Simulation summary

OsScMg2O6 in R3; r2SCAN; volume 11 Å³/atom
Cr5Li13O18 in Fdd2; r²SCAN+U+rVV10; volume 8 Å³/atom
Sr2TaO6B in Cmcm; r2SCAN; volume 14 Å³/atom
NbEuBa2O6 in I4/m; r2SCAN; volume 15 Å³/atom
vanadium dioxide fluoride (VO2F) in Cc; r²SCAN+U+rVV10; volume 12 Å³/atom
BaBe2(BO3)2 in C2/c; r2SCAN; volume 11 Å³/atom; vs measured: BaBe2(BO3)2 (Fddd): volume 10.89 Å³/atom (diffraction)
RaTl2F4 in I4/mmm; PBE; volume 25 Å³/atom
A15 V3As in Pm-3n; PBE; volume 13 Å³/atom
Ba2NiCoO6 in P-3m1; r2SCAN; volume 13 Å³/atom
Pt3Ni4V2Ti in Cm; r2SCAN; volume 13 Å³/atom
HfLi2I6 in R-3; r²SCAN+rVV10; volume 34 Å³/atom
TiZrSb in I4/mmm; r2SCAN; volume 21 Å³/atom
Mo5Sb4 in I4/m; r2SCAN; volume 20 Å³/atom
VNiF8 in C2/m; r²SCAN+U; volume 12 Å³/atom
FeIBrF in P42mc; r²SCAN+rVV10; volume 24 Å³/atom
Ag2Tl2SiS4 in C2/c; r²SCAN+rVV10; volume 23 Å³/atom
Sr2AuBi in Fm-3m; PBE; volume 32 Å³/atom
defect chalcopyrite mercury gallium telluride; r2SCAN; volume 33 Å³/atom
Pd2B in I41/amd; r2SCAN; volume 13 Å³/atom; vs measured: Pd2B (Pnnm): volume 12.47 Å³/atom (diffraction)
K2CaC4 in P42/nnm; r2SCAN; volume 27 Å³/atom
YbClF in P4/nmm; r2SCAN; volume 17 Å³/atom
Ba3ZrRuO7 in I4mm; r2SCAN; volume 15 Å³/atom
MoSi2O5(AsO4) in Ccc2; r²SCAN+U; volume 13 Å³/atom
TaTlSe3 in C2221; r²SCAN+rVV10; volume 27 Å³/atom